Simulation summary

[r2SCAN] Mg6PdAu5 (Immm): bulk modulus B = 95 GPa
[r2SCAN] Heusler InHfAu2: electron occupation of the 5p subshell per indium atom = 2.7, centroid of the occupied In 5p PDOS (EF = 0) = -4.09 eV
[r2SCAN] Ga11ZnTi4 (P4mm, tetragonal): mean Bader effective charge QB of Ti = 1.19 e, mean Bader effective charge QB of Zn = -0.28 e, mean Bader effective charge QB of Ga = -0.41 e
[HSE06] AlGa2BiO6 (C2/c, monoclinic): theoretical min. direct gap = 4.23 eV, theoretical Eg (with SOC) = 3.87 eV, theoretical direct band gap with SOC = 3.87 eV
[r2SCAN] InNbTa (I4mm, tetragonal): reflectivity for light of wavelength 450 nm = 49 %, reflectivity for light of wavelength 550 nm = 48 %, reflectivity for light of wavelength 633 nm = 49 %, reflectivity for light of wavelength 650 nm = 50 %
[HSE06] IrCa7N6 (Ibam, orthorhombic): magnitude of the largest Ir magnetic moment within atomic spheres = 0.94 μB, magnitude of the largest N magnetic moment within atomic spheres = 0.21 μB
[r2SCAN] ordered Ge0.5Si0.5 (Pmma, orthorhombic): mean Bader effective charge QB of Ge = -0.18 e, mean Bader effective charge QB of Si = 0.18 e
[r2SCAN] SnPtIrSc (F-43m, cubic): spectral position of the reflectivity minimum = 450 nm, reflectivity at the dip = 37 %
[r2SCAN+rVV10] C32H34N2O2S2 (P-1): average volume per atom = 8.8 Å3/atom [experimental value: volume = 9.44 Å³/atom (173 K, diffraction)]
[r2SCAN] Sn6Ru4Sr (I-42m, tetragonal), 119Sn nuclear gamma resonance (NGR) spectrum: average isomer shift relative to CaSnO3 or SnO2 = 1.94 mm/s
[r2SCAN+rVV10] C12H16O3 (P-1): mean Bader effective charge QB of C = 0.17 e, mean Bader effective charge QB of H = 0.10 e, mean Bader effective charge QB of O = -1.22 e
[r2SCAN] Co6Hf5Sc (Immm, orthorhombic): total magnetic moment per atom = 0.42 μB/atom
[r2SCAN] CoLiN (Pnma, orthorhombic): electron occupation of the 3d subshell per cobalt atom = 7.5, occupied Co 3d band center relative to the valence band maximum = -2.64 eV, electron occupation of the 2p subshell per nitrogen atom = 4.4, occupied N 2p band center relative to the valence band maximum = -4.88 eV
[r2SCAN] YAu3Al3 (P21/m): Y 4d projected DOS at the Fermi level (states/eV per Y atom) = 0.69, Au 5d projected DOS at the Fermi level (states/eV per Au atom) = 0.076, Al 3p projected DOS at the Fermi level (states/eV per Al atom) = 0.35
[r2SCAN] Ba2SbO5 (Pnma): density of states at the Fermi energy including spin-orbit interaction = 0.47 per eV per atom
[r2SCAN] W2Y4Ge3C3 (C2/c, monoclinic): Y 4d projected DOS at the Fermi level (states/eV per Y atom) = 0.40, W 5d projected DOS at the Fermi level (states/eV per W atom) = 0.71, Ge 4s projected DOS at the Fermi level (states/eV per Ge atom) = 0.025, Ge 4p projected DOS at the Fermi level (states/eV per Ge atom) = 0.26, C 2p projected DOS at the Fermi level (states/eV per C atom) = 0.098
[r2SCAN] Al8MgLa3 (R3m, rhombohedral): unscreened Drude plasma frequency ħω_p = 2.65 eV, minimum unscreened plasma energy over polarizations = 2.54 eV, energy of the lowest-lying plasmon = 13.27 eV, plasmonic FOM (−Re ε/Im ε) at 633 nm = 0.32, solar absorptance at zero transmittance = 32 %, luminous transmittance T_lum for a 10 nm thin film = 15 %
[r2SCAN+rVV10] Co2VS3 (P21/m): Co–S nearest-neighbor distance = 2.21 Å, V–S nearest-neighbor distance = 2.28 Å
[r2SCAN] Pt2Pd6Zr (C2/m, monoclinic): theoretical band-gap energy = 0.00 eV
[r2SCAN+rVV10] C12H32CuF2N4O4 (P-1, triclinic): hole effective mass mh* at 8° to the [011] axis = 16 m_e
[r2SCAN] CrVO4-type aluminium phosphate: electron density-of-states effective mass = 0.45 m_e, effective density of states for electrons at T = 300 K = 7.7e+18 cm⁻³, ΔE to next CB = 2.64 eV, effective mass of a hole (m*h) = 2.1 m_e, density of states effective mass of holes = 2.9 m_e, effective DOS Nv (T = 300 K) = 1.2e+20 cm⁻³
[r2SCAN] Sc3Ge2 (R-3, rhombohedral): reflectivity for light of wavelength 450 nm = 42 %, reflectivity for light of wavelength 550 nm = 46 %, reflectivity for light of wavelength 633 nm = 49 %, reflectivity for light of wavelength 650 nm = 49 %
[r2SCAN] Co2Al3Si (Fd-3m): mean Bader basin volume V_Bader of Co = 20.3 Å³, mean Bader basin volume V_Bader of Al = 6.9 Å³, mean Bader basin volume V_Bader of Si = 13.3 Å³
[r2SCAN] ordered ZnGa0.5Al2.5 (Cmcm, orthorhombic): modulus of rigidity = 28.1 GPa, E = 75.3 GPa, ν = 0.34, ρ = 4.09 g/cm^3, bulk modulus B = 77.5 GPa, universal anisotropy = 0.60